First-principles data

Li₂TaNbO₆ [R3] (uniaxially strained by +2.4% along [0001]) was studied in DFT (PBEsol), where its V/N equals 10.6 A^3/atom.

Within PBE+U, Ba₃RhFeO₆ [R-3c] is found to have a V/N of 15.3 A^3/atom.

ZrTiO₄ [C2/m] was studied in rigid-ion Morse (force field), where its V/N equals 12.8 A^3/atom.

Within DFT (PBE), BiSbTe₃ [Immm] is found to have a V/N of 33.2 A^3/atom.

Within AM05, LiBiF₆ [R-3] is found to have a V/N of 13.1 A^3/atom. Measurements on it find a volume of 13.55 Å³/atom (diffraction).

Within DFT (PBEsol), Cd₃B₂Ge₃C₂ [P-6m2] (pressure: 1.5 GPa) is found to have a V/N of 15.1 A^3/atom.

Within EAM (force field), AgCuAl [P3m1] is found to have a V/N of 15.4 A^3/atom.

TiIrPd₂Si₄ [Pm] ((001) plane strained biaxially by -1%) was studied in DFT (PBEsol), where its V/N equals 14.0 A^3/atom.

BaSrZr₂O₆ [Imm2] was studied in r2SCAN meta-GGA, where its V/N equals 14.4 A^3/atom.

SiGe₅N₈ [R-3m] was studied in DFT (PBE), where its V/N equals 10.2 A^3/atom.

In5GaP2Sb4 [Cm] (+1% biaxial strain in the (001) plane) was studied in PET-MAD-S 1.6+D3(BJ) (machine-learned potential), where its V/N equals 30.6 A^3/atom.

Within PET-MAD-S 1.6 (machine-learned potential), Ge₃Si₃C [Cm] (uniaxially strained by -2% along [001]) is found to have a V/N of 17.8 A^3/atom.

Within DFT (PBEsol), CdCoO₂ [R-3m] ((11-20) plane strained biaxially by -1.2%) is found to have a V/N of 10.9 A^3/atom.

Within CHGNet 0.3.0 (machine-learned potential), Ni [Im-3m] is found to have a V/N of 10.8 A^3/atom. When Ni (Fm-3m) is measured, the volume is 10.94 Å³/atom (293 K, diffraction).

Sn₃SiO₈ [R-3] was studied in PET-OMat-S (machine-learned potential), where its V/N equals 10.4 A^3/atom.

Within MACE-MPA-0 (machine-learned potential), NaLaZr₂O₆ [P4/mmm] (pressure: 8 GPa) is found to have a V/N of 13.7 A^3/atom.

NaMnSn2F11 [C2/m] was studied in PBE+U, where its V/N equals 14.9 A^3/atom.

BaSrHfZrO₆ [Pmmm] (uniaxially strained by -0.5% along [001]) was studied in r2SCAN meta-GGA, where its V/N equals 14.4 A^3/atom.

Pt3PdGeSi3 [Pm] (+1.6% biaxial strain in the (001) plane) was studied in PET-MAD-S 1.6 (machine-learned potential), where its V/N equals 15.6 A^3/atom.

YScN₂ [P4/mmm] (uniaxially strained by +2% along [110]) was studied in vdW-DF2, where its V/N equals 14.1 A^3/atom.

Within MACE-MPA-0 (machine-learned potential), α-cristobalite-like CO₂ [P4₁2₁2] (pressure: 4 GPa) is found to have a V/N of 7.8 A^3/atom. Measurements on CO2 (Pa-3) at ambient pressure find a volume of 14.82 Å³/atom (150 K, diffraction).

Within PBE+U, Sr₂NdNi₃O₈ [P4/mmm] is found to have a V/N of 12.5 A^3/atom.

AgAu₄Sn [P-6m2] was studied in BLYP, where its V/N equals 20.8 A^3/atom.

Mg₄VN₄ [P-43m] ((110) plane strained biaxially by +1.2%) was studied in DFT (PBEsol), where its V/N equals 12.3 A^3/atom.